tetragonal MnNiRh₆ (space group P4/mmm)
functional: r2SCAN
net magnetic moment: 0.00 μB/atom

orthorhombic Ba₆InSn₂ (space group Immm), Mössbauer signal from 119Sn nuclei
functional: r2SCAN
mean isomer shift against CaSnO3 or SnO2: 2.02 mm/s

CaMg9Ag2 (space group I41/amd)
functional: r2SCAN
mean Bader basin volume (Ca): 18.5 Å³
mean Bader basin volume (Mg): 14.4 Å³
mean Bader basin volume (Ag): 58.2 Å³

AgCuVO4 (space group Pnma)
functional: r2SCAN
bulk over shear modulus: 2.93
longitudinal sound speed: 4.97 km/s
transverse sound speed: 2.41 km/s
mean sound speed: 2.70 km/s
Debye temperature: 352 K
minimum lattice thermal conductivity: 1.0 W/(m K)
experiment: Debye temperature 342 K (orthorhombic, powder, calorimetric, relaxation calorimetry)

LaAl3 (space group Cmcm)
functional: r2SCAN
colour CIELAB (L*): 82
colour CIELAB (a*): 0.00
colour CIELAB (b*): 1
colour CIELAB (C*): 1

monoclinic Ni₂Pt₆Al (space group C2/m)
functional: r2SCAN
states at the Fermi level: 0.61 per eV per atom

orthorhombic SrBeTh₂N₄ (space group Cmcm)
functional: r2SCAN
electron mass (along a): 0.45 m_e
electron mass (along b): 0.65 m_e
electron mass (along c): 1.0 m_e

monoclinic MgMnGe₂O₆ (space group C2/c)
functional: r2SCAN+U
distance to the next valence band of its spin: 0.00 eV

cubic YZrAl₄ (space group F-43m)
functional: r2SCAN
permittivity at 633 nm (ε1): 6.8
permittivity at 633 nm (ε2): 36

YMg5 (space group P4/mmm)
functional: r2SCAN
calculated band gap: 0.00 eV

trigonal KUAu₂Sb₂ (space group P-3m1)
functional: r2SCAN+rVV10
states at the Fermi level: 0.19 per eV per atom

trigonal La₂SnI₂ (space group P-3m1)
functional: r2SCAN+rVV10
calculated least direct gap with spin-orbit coupling: 0.48 eV

tetragonal Zn₄AsPI₂ (space group I-4)
functional: r2SCAN
r2SCAN gap without the coupling: 2.14 eV

Cs2MgBr4 (space group P21/m)
functional: r2SCAN+rVV10
electron mass (at 18° from [10−1]): 0.36 m_e
electron mass (along b): 0.37 m_e
electron mass (at 3° from [101]): 0.38 m_e

orthorhombic Mo₅CoRh₆ (space group Immm)
functional: r2SCAN
mean Bader basin volume (Mo): 13.3 Å³
mean Bader basin volume (Co): 11.1 Å³
mean Bader basin volume (Rh): 15.4 Å³

tetragonal CoRuZnGa (space group I-4m2)
functional: r2SCAN
unscreened plasma energy of free electrons: 4.50 eV
least unscreened plasma energy over polarisations: 4.25 eV
lowest plasmon: 18.63 eV
plasmonic quality −ε1/ε2 at 633 nm: 0.30
sunlight absorbed by an opaque piece: 41 %
daylight through a 10 nm film: 28 %

cubic VIrGe (space group F-43m)
functional: r2SCAN
r2SCAN gap without the coupling: 0.55 eV

YbCo2 (space group Fd-3m)
functional: r2SCAN
reflectance (450 nm): 56 %
reflectance (550 nm): 65 %
reflectance (633 nm): 67 %
reflectance (650 nm): 66 %

Nb4RuIr3 (space group Pmmm), 99Ru Mössbauer spectrum
functional: r2SCAN
isomer shift against Ru metal (Ru): -0.03 mm/s
quadrupole coupling (Ru): 0.43 mm/s
field gradient Vzz (Ru): 5.56 ×10²¹ V/m²
field gradient's asymmetry (Ru): 0.05

monoclinic SrCu₃Sb₂ (space group C2/m)
functional: r2SCAN
electrons per atom (filled shells, Cu 3d): 9.8
band centre from the Fermi level (filled shells, Cu 3d): -3.16 eV
electrons per atom (filled shells, Sb 5s): 1.7
band centre from the Fermi level (filled shells, Sb 5s): -9.81 eV
electrons per atom (filled shells, Sb 5p): 4.3
band centre from the Fermi level (filled shells, Sb 5p): -3.20 eV

LiTiCoGe (space group F-43m)
functional: r2SCAN
nearest neighbours (Li–Ge): 2.51 Å
nearest neighbours (Ti–Co): 2.51 Å

tetragonal Sc₅Mo₂ (space group I4/mmm)
functional: r2SCAN
remark: metallic, and in good metals electrons carry most of the heat
bulk over shear modulus: 1.73
longitudinal sound speed: 5.56 km/s
transverse sound speed: 3.17 km/s
mean sound speed: 3.53 km/s
Debye temperature: 375 K
minimum lattice thermal conductivity: 0.85 W/(m K)

tetragonal Ba₈P₅Se (space group I-4)
functional: r2SCAN+rVV10
states at the Fermi level per eV per atom of its element (Ba 5d): 0.23
states at the Fermi level per eV per atom of its element (P 3p): 1.68
states at the Fermi level per eV per atom of its element (Se 4p): 0.11

monoclinic K₃SrCe₂O₆ (space group C2/m)
functional: r2SCAN+U
site moments (Ce): 0.49 μB